Simulation summary

NpCuPO [P4/nmm] by PBEsol -> lattice parameter along the a axis 3.718 angstrom, c-axis length 8.058 angstrom, calculated density 10.36 g/cm^3, mean nearest-neighbour distance 2.303 angstrom [observed: a = 3.773, c = 8.189 Å (100 K, diffraction)]
TiRhCo2 [P4/mmm, no. 123] by r2SCAN -> lattice parameter along the a axis 3.639 angstrom, c-axis length 3.664 angstrom, calculated density 9.191 g/cm^3, mean nearest-neighbour distance 2.573 angstrom
Ca2Al3GaB4O14 [R3, no. 146] by r2SCAN -> lattice parameter along the a axis 4.843 angstrom, c-axis length 47.02 angstrom, calculated density 2.598 g/cm^3, mean nearest-neighbour distance 1.537 angstrom
HfZrTaS6 [P3m1], at 2 GPa by r²SCAN+D3(BJ) -> lattice parameter along the a axis 3.523 angstrom, c-axis length 17.04 angstrom, calculated density 5.829 g/cm^3, mean nearest-neighbour distance 2.510 angstrom, shortest Hf–neighbor distance in the first coordination shell 2.507 angstrom, longest center-to-vertex distance in the Hf coordination polyhedron 2.510 angstrom
NbW5Mo [Fmm2, no. 42], -2% (010) biaxial strain by r2SCAN -> lattice parameter along the a axis 3.114 angstrom, lattice parameter b 4.573 angstrom, c-axis length 30.93 angstrom, calculated density 16.70 g/cm^3, mean nearest-neighbour distance 2.690 angstrom, shortest W–neighbor distance in the first coordination shell 2.677 angstrom
LiGe2 [R-3m, no. 166] by r2SCAN -> lattice parameter along the a axis 3.923 angstrom, calculated density 4.269 g/cm^3, mean nearest-neighbour distance 2.561 angstrom
Sn4SiCGe4 [P1, no. 1] by r2SCAN -> lattice parameter along the a axis 5.785 angstrom, lattice parameter b 6.989 angstrom, c-axis length 7.065 angstrom, calculated density 5.594 g/cm^3, mean nearest-neighbour distance 2.307 angstrom, shortest Ge–neighbor distance in the first coordination shell 2.415 angstrom
CsRbLa2O4 [P-6m2], -3% uniaxial strain along [1-100] by HSE06 -> lattice parameter along the a axis 3.667 angstrom, c-axis length 13.52 angstrom, calculated density 5.786 g/cm^3, mean nearest-neighbour distance 2.572 angstrom, shortest O–neighbor distance in the first coordination shell 2.422 angstrom, longest center-to-vertex distance in the O coordination polyhedron 2.467 angstrom
ZrSi2-type HfGe2 by r2SCAN -> lattice parameter along the a axis 3.781 angstrom, lattice parameter b 15.03 angstrom, c-axis length 3.742 angstrom, calculated density 10.11 g/cm^3, mean nearest-neighbour distance 2.665 angstrom, shortest Hf–neighbor distance in the first coordination shell 2.754 angstrom [observed: a = 3.815, b = 15.004, c = 3.78 Å (diffraction, on the paper's own axes)]
Co4RhNiAl6 [Imm2, no. 44], ε_[001] = +0.5%, uniaxial by PBEsol -> lattice parameter along the a axis 4.050 angstrom, lattice parameter b 5.689 angstrom, c-axis length 12.21 angstrom, calculated density 6.602 g/cm^3, mean nearest-neighbour distance 2.453 angstrom, shortest Rh–neighbor distance in the first coordination shell 2.501 angstrom
CaGeO3 wollastonite [P-1], +2.4% biaxial strain in the (001) plane by r2SCAN -> lattice parameter along the a axis 7.495 angstrom, lattice parameter b 7.740 angstrom, c-axis length 8.022 angstrom, calculated density 3.559 g/cm^3, mean nearest-neighbour distance 1.866 angstrom, shortest Ge–neighbor distance in the first coordination shell 1.712 angstrom [observed: CaGeO3 (P-1): a = 7.269, b = 7.526, c = 8.094 Å (single crystal, single-crystal X-ray diffraction, on the paper's own axes); unstrained CaGeO3 (wollastonite type, P-1): density = 3.75 g/cm³]
Ti6Co5Cu [Immm, no. 71] by PBEsol -> lattice parameter along the a axis 4.181 angstrom, lattice parameter b 5.905 angstrom, c-axis length 12.55 angstrom, calculated density 6.915 g/cm^3, mean nearest-neighbour distance 2.539 angstrom
InSbF6 [C2/m, no. 12], ε_[100] = -1.5%, uniaxial by HSE06 -> lattice parameter along the a axis 10.16 angstrom, lattice parameter b 6.063 angstrom, c-axis length 5.909 angstrom, calculated density 3.880 g/cm^3, mean nearest-neighbour distance 2.099 angstrom, shortest In–neighbor distance in the first coordination shell 2.086 angstrom
La3BiSe2 [P-3m1, no. 164], under 0.5 GPa by r2SCAN -> lattice parameter along the a axis 4.446 angstrom, c-axis length 10.81 angstrom, calculated density 7.032 g/cm^3, mean nearest-neighbour distance 3.110 angstrom, shortest Bi–neighbor distance in the first coordination shell 3.248 angstrom, longest center-to-vertex distance in the Bi coordination polyhedron 3.248 angstrom
CrSCl [Pmmn], -0.5% biaxial strain in the (001) plane by rev-vdW-DF2 -> lattice parameter along the a axis 3.410 angstrom, lattice parameter b 4.705 angstrom, c-axis length 7.360 angstrom, calculated density 3.362 g/cm^3, mean nearest-neighbour distance 2.361 angstrom, shortest Cl–neighbor distance in the first coordination shell 2.358 angstrom
Ag3AsS4 [Pmn21, no. 31], under 2 GPa by HSE06 -> lattice parameter along the a axis 7.762 angstrom, lattice parameter b 6.926 angstrom, c-axis length 6.581 angstrom, calculated density 4.944 g/cm^3, mean nearest-neighbour distance 2.298 angstrom, shortest As–neighbor distance in the first coordination shell 2.163 angstrom [observed: Ag3AsS4 (Pmn21): a = 7.801, b = 6.973, c = 6.567 Å (diffraction, on the paper's own axes)]
HfTiIr4Zn2 [I-4m2, no. 119], -0.8% (001) biaxial strain by r2SCAN -> lattice parameter along the a axis 6.124 angstrom, c-axis length 12.65 angstrom, calculated density 15.76 g/cm^3, mean nearest-neighbour distance 2.659 angstrom, shortest Zn–neighbor distance in the first coordination shell 2.642 angstrom, longest center-to-vertex distance in the Zn coordination polyhedron 3.237 angstrom
Ni2Ge [P4/nmm, no. 129], -2% (001) biaxial strain by r2SCAN -> lattice parameter along the a axis 3.420 angstrom, c-axis length 6.065 angstrom, calculated density 8.896 g/cm^3, mean nearest-neighbour distance 2.319 angstrom, shortest Ni–neighbor distance in the first coordination shell 2.303 angstrom, longest center-to-vertex distance in the Ni coordination polyhedron 2.746 angstrom
C6Al2Cl10N2S4 [P-1, no. 2] by HSE06+D3 -> lattice parameter along the a axis 7.243 angstrom, lattice parameter b 7.336 angstrom, c-axis length 11.34 angstrom, calculated density 1.911 g/cm^3, mean nearest-neighbour distance 1.758 angstrom, shortest S–neighbor distance in the first coordination shell 1.544 angstrom [observed: a = 7.202, b = 7.229, c = 11.284 Å (293 K, X-ray diffraction, on the paper's own axes)]
Zr2PdCu [P4/mmm, no. 123], ε_[110] = +1%, uniaxial by r2SCAN -> lattice parameter along the a axis 3.349 angstrom, c-axis length 6.398 angstrom, calculated density 8.157 g/cm^3, mean nearest-neighbour distance 2.835 angstrom, shortest Pd–neighbor distance in the first coordination shell 2.874 angstrom, longest center-to-vertex distance in the Pd coordination polyhedron 3.349 angstrom
In5Ga3Se7S [P3m1, no. 156], +0.8% (0001) biaxial strain by HSE06+D3 -> lattice parameter along the a axis 3.929 angstrom, c-axis length 33.68 angstrom, calculated density 5.046 g/cm^3, mean nearest-neighbour distance 2.565 angstrom, shortest Se–neighbor distance in the first coordination shell 2.509 angstrom, longest center-to-vertex distance in the Se coordination polyhedron 2.617 angstrom
SrHOCl [P63mc], +2.25% biaxial strain in the (11-20) plane by HSE06 -> lattice parameter along the a axis 4.215 angstrom, c-axis length 10.26 angstrom, calculated density 3.005 g/cm^3, mean nearest-neighbour distance 1.831 angstrom, shortest H–neighbor distance in the first coordination shell 0.966 angstrom, longest center-to-vertex distance in the H coordination polyhedron 0.966 angstrom
LiBa4Bi3O12 [Im-3m], +1% uniaxial strain along [111] by HSE06 -> lattice parameter along the a axis 8.496 angstrom, calculated density 7.448 g/cm^3, mean nearest-neighbour distance 2.248 angstrom, shortest Ba–neighbor distance in the first coordination shell 2.985 angstrom, longest center-to-vertex distance in the Ba coordination polyhedron 3.036 angstrom, ⟨ε⊥⟩ -0.253 %
SiSb4Se7 [P-3m1, no. 164] by r²SCAN+rVV10 -> lattice parameter along the a axis 3.998 angstrom, c-axis length 22.50 angstrom, calculated density 5.695 g/cm^3, mean nearest-neighbour distance 2.795 angstrom
Ni3Ag5 [Cmmm, no. 65], FM state by PBEsol -> lattice parameter along the a axis 7.713 angstrom, lattice parameter b 7.797 angstrom, c-axis length 3.794 angstrom, calculated density 10.41 g/cm^3, mean nearest-neighbour distance 2.666 angstrom
CdSc2Zr [P4/mmm, no. 123], +1.5% (001) biaxial strain by r2SCAN -> lattice parameter along the a axis 3.347 angstrom, c-axis length 8.268 angstrom, calculated density 5.261 g/cm^3, mean nearest-neighbour distance 3.116 angstrom, shortest Zr–neighbor distance in the first coordination shell 3.196 angstrom, longest center-to-vertex distance in the Zr coordination polyhedron 3.347 angstrom
Cs2PtIClBr2 [Pm, no. 6] by HSE06 -> lattice parameter along the a axis 7.884 angstrom, lattice parameter b 4.983 angstrom, c-axis length 7.890 angstrom, calculated density 4.217 g/cm^3, mean nearest-neighbour distance 2.769 angstrom, conventional unit cell angle β 95.76 degrees
Sr3Sc2ZrO9 [P-3m1, no. 164] by r2SCAN -> lattice parameter along the a axis 5.832 angstrom, c-axis length 7.163 angstrom, calculated density 4.627 g/cm^3, mean nearest-neighbour distance 2.226 angstrom
CsNa2SbSe4 [I-42m, no. 121] by PBEsol -> lattice parameter along the a axis 7.661 angstrom, c-axis length 8.969 angstrom, calculated density 3.890 g/cm^3, mean nearest-neighbour distance 2.740 angstrom
NdAlSi2 [P-3m1, no. 164] by PBEsol -> lattice parameter along the a axis 4.094 angstrom, c-axis length 11.00 angstrom, calculated density 4.728 g/cm^3, mean nearest-neighbour distance 2.577 angstrom, shortest Nd–neighbor distance in the first coordination shell 2.986 angstrom, longest center-to-vertex distance in the Nd coordination polyhedron 3.478 angstrom
C6H3I2NO3 [P-1] by HSE06+D3 -> lattice parameter along the a axis 8.113 angstrom, lattice parameter b 8.239 angstrom, c-axis length 8.351 angstrom, calculated density 2.861 g/cm^3, mean nearest-neighbour distance 1.305 angstrom [observed: a = 7.975, b = 8.095, c = 8.139 Å (single crystal, 120 K, single-crystal X-ray diffraction, on the paper's own axes)]
B-Ta2O5 [C2/c], +0.75% uniaxial strain along [100] by HSE06 -> lattice parameter along the a axis 12.92 angstrom, lattice parameter b 4.864 angstrom, c-axis length 5.528 angstrom, calculated density 8.697 g/cm^3, mean nearest-neighbour distance 1.893 angstrom, shortest Ta–neighbor distance in the first coordination shell 1.837 angstrom [observed: Ta2O5 (C2/c): a = 12.785, b = 4.854, c = 5.528 Å (X-ray powder diffraction, on the paper's own axes); unstrained Ta2O5 (orthorhombic): density = 8.27 g/cm³]